Computed values

In experiments on unstrained NaH (Fm-3m), the highest zone-centre phonon is 500.3 cm⁻¹ (powder, zone-centre TO phonon). With LDA, we obtain for NaH (Fm-3m) (+1% biaxial strain in the (001) plane) (remark: without LO-TO splitting) a highest zone-center phonon of 584 cm-1.
With MACE-MPA-0 (machine-learned potential), we obtain for cubic Ag1 O3 Sc1 (Pm-3m) (remark: without LO-TO splitting) a highest zone-center phonon of 752 cm-1.
Calculations on trigonal Cd1 O4 Sn1 Zn2 (P3m1) with PET-OMat-S (machine-learned potential) (remark: without LO-TO splitting) yield a highest zone-center phonon of 498 cm-1.
Calculations on orthorhombic Cd1 Hg1 S1 Te1 (Pmm2) with PBE+D4 (remark: without LO-TO splitting) yield a highest zone-center phonon of 243 cm-1.
Calculations on rhombohedral O2 S1 Se1 Sr2 (R3m) with SevenNet-l3i5 (machine-learned potential) (remark: without LO-TO splitting) yield a highest zone-center phonon of 757 cm-1.
Calculations on TlNbO3 (Pbcm) with SevenNet-l3i5 (machine-learned potential) (remark: without LO-TO splitting) yield a highest zone-center phonon of 880 cm-1.
Calculations on tetragonal In1 O6 Sn2 Ta1 (P4/mmm) with MACE-MPA-0 (machine-learned potential) (remark: without LO-TO splitting) yield a highest zone-center phonon of 714 cm-1.
When unstrained SiO2 (P41212) is measured, the highest zone-centre phonon is 1196 cm⁻¹ (powder, infrared spectroscopy). Calculations on alpha-cristobalite SiO2 (P41212) (-0.5% uniaxial strain along [001]) with Vashishta (force field) (remark: without LO-TO splitting) yield a highest zone-center phonon of 593 cm-1.
When unstrained C1 Ca1 N2 (R-3m) is measured, the highest zone-centre phonon is 2031 cm⁻¹ (powder, IR absorption). With PBE, we obtain for rhombohedral C1 Ca1 N2 (R-3m) (+3% shear strain between [0001] and [1-100]) (remark: without LO-TO splitting) a highest zone-center phonon of 2049 cm-1.
With PBEsol, we obtain for trigonal Cu2 Mn1 N2 (P-3m1) (remark: without LO-TO splitting) a highest zone-center phonon of 571 cm-1.
Experimentally, unstrained K2SiF6 (Fm-3m) has a highest zone-centre phonon of 740 cm⁻¹ (powder, infrared absorption in Nujol mull). Calculations on cubic K2SiF6 (+3% uniaxial strain along [111], other dimensions held) with PBEsol (remark: without LO-TO splitting) yield a highest zone-center phonon of 716 cm-1.
With PET-OMat-S (machine-learned potential), we obtain for orthorhombic Co6 Mn1 (Cmcm) (remark: without LO-TO splitting) a highest zone-center phonon of 329 cm-1.
When unstrained GaP (zinc blende, F-43m) is measured, the highest zone-centre phonon is 367.3 cm⁻¹ (300 K, Raman scattering). Calculations on GaP (P63mc) (on the lattice of GaAs) with MACE-MPA-0 (machine-learned potential) (remark: without LO-TO splitting) yield a highest zone-center phonon of 305 cm-1.
With rigid-ion Morse (force field), we obtain for MgZr2O5 (Cmcm) (remark: without LO-TO splitting) a highest zone-center phonon of 899 cm-1.
Calculations on ScB2N3 (P63/mcm) with rev-vdW-DF2 (remark: without LO-TO splitting) yield a highest zone-center phonon of 1187 cm-1.
Experiment gives InN (F-43m) a highest zone-centre phonon of 457 cm⁻¹ (film, Raman scattering). Calculations on rock-salt InN (Fm-3m) with r2SCAN (remark: without LO-TO splitting) yield a highest zone-center phonon of 284 cm-1.
With PBE, we obtain for tetragonal Cu2 Zn1 (I4/mmm) (remark: without LO-TO splitting) a highest zone-center phonon of 186 cm-1.
With LDA, we obtain for trigonal Hf1 S1 Se1 (P3m1) (+0.5% biaxial strain in the (0001) plane) (remark: without LO-TO splitting) a highest zone-center phonon of 302 cm-1.
Calculations on PbZnTe2 (P-4m2) with PET-MAD-S 1.6 (machine-learned potential) (remark: without LO-TO splitting) yield a highest zone-center phonon of 159 cm-1.
With MACE-MPA-0+D3(BJ) (machine-learned potential), we obtain for trigonal Hg4 Mg2 Se3 Te3 (P3m1) (remark: without LO-TO splitting) a highest zone-center phonon of 282 cm-1.
Calculations on rhombohedral Ge1 S2 Sn1 (R-3m) with PBEsol (remark: without LO-TO splitting) yield a highest zone-center phonon of 231 cm-1.
Calculations on HfNb3N4 (R-3m) with PET-MAD-S 1.6 (machine-learned potential) (remark: without LO-TO splitting) yield a highest zone-center phonon of 507 cm-1.
Calculations on cubic Ag1 Au2 Pt1 (F-43m) with r2SCAN (remark: without LO-TO splitting) yield a highest zone-center phonon of 153 cm-1.
With SevenNet-0 (machine-learned potential), we obtain for rhombohedral Cs2 O3 S1 Sc2 (R-3m) (remark: without LO-TO splitting) a highest zone-center phonon of 789 cm-1.
With PET-OMat-S+D3(BJ) (machine-learned potential), we obtain for Sn3S5Se (P3m1) (remark: without LO-TO splitting) a highest zone-center phonon of 350 cm-1.
Experimentally, unstrained GaAs (F-43m) has a highest zone-centre phonon of 267.5 cm⁻¹ (zone-centre TO phonon). Calculations on zinc-blende GaAs (-3% uniaxial strain along [111]) with PBE+D3(BJ) (remark: without LO-TO splitting) yield a highest zone-center phonon of 277 cm-1.
Calculations on hexagonal Na3Sb (P63/mmc) (+1.5% biaxial strain in the (0001) plane) with r2SCAN (remark: without LO-TO splitting) yield a highest zone-center phonon of 203 cm-1.
Calculations on cubic Co1 Ti1 (Pm-3m) (-4.5% biaxial strain in the (001) plane) with PET-OMat-S (machine-learned potential) (remark: without LO-TO splitting) yield a highest zone-center phonon of 225 cm-1.
As measured, C1 Si1 (3-layer polytype, F-43m) has a highest zone-centre phonon of 795 cm⁻¹ (Raman). With non-SCC DFTB (tight binding), we obtain for hexagonal C1 Si1 (P63/mmc) (remark: without LO-TO splitting) a highest zone-center phonon of 1074 cm-1.
With CHGNet 0.3.0 (machine-learned potential), we obtain for orthorhombic Ga1 In1 P1 Sb1 (Pmm2) (-1% biaxial strain in the (001) plane) (remark: doubtful: it relaxed to a cell whose proportions differ from the given one's by over 8%; without LO-TO splitting) a highest zone-center phonon of 217 cm-1.
Calculations on tetragonal Ag1 In1 O1 (P4/mmm) with WC (remark: without LO-TO splitting) yield a highest zone-center phonon of 337 cm-1.
With LDA, we obtain for trigonal S1 Se1 Zn2 (P3m1) (at 3 GPa) (remark: without LO-TO splitting) a highest zone-center phonon of 377 cm-1.